## RhPd₈ (space group I4/mmm), under biaxial strain of +1.5% in the (001) plane
PBEsol results
calculated E_gap: 0.0 eV

## NpCuPO (space group P4/nmm), +2.4% uniaxial strain along [001]
r²SCAN results
atomic volume: 15 Å^3/atom
observed: unstrained NpCuPO (P4/nmm): volume = 14.57 Å³/atom (100 K, diffraction)